| crystal | space group | functional | result | experimental value |
|---|---|---|---|---|
| UVCl6 | C2/m | r2SCAN+U+rVV10 | net magnetization 0.00 μB per atom | - |
| orthorhombic perovskite BaPuO₃ | - | r2SCAN+U | E_f -3.38 eV atom⁻¹ | formation enthalpy = -1661 kJ/mol (a second-law value, by Knudsen-cell mass spectrometry) |
| RbBiSeS | R3m | r2SCAN+rVV10 shifted to the HSE06 gap | computed optical absorption onset relative to E_g 0.56 eV; photon energy at which the direct absorption coefficient reaches 10 μm⁻¹ 2.67 eV; α_direct at λ = 589 nm 0.00 per μm; theoretical maximum power conversion efficiency of a 0.5 μm thick solar cell from direct absorption 10.6 % | - |
| C15H12ClNO2 | C2 | r2SCAN+rVV10 | splitting of the top two valence bands 0.04 eV | - |
| monoclinic C₁₈H₁₂F₂O₆ | P2₁/c, no. 14 | r2SCAN+rVV10 | V/N 9.7 Å^3/atom | - |
| monoclinic V₆Rh₅Ir | C2/m, no. 12 | r2SCAN meta-GGA | computed E_g (with SOC) 0.00 eV | - |
| Cs2NaTl3Br6 | C2/m | r2SCAN+rVV10 | splitting of the top two valence bands 0.00 eV | - |
| monoclinic Ag₂CO₃ | - | r2SCAN meta-GGA | valence-band hole effective mass at an angle of 26° to the reciprocal axis c* 0.81 m0; m_h* (∥ b) 0.84 m0; hole eff. mass (26° from a) 37 m0 | - |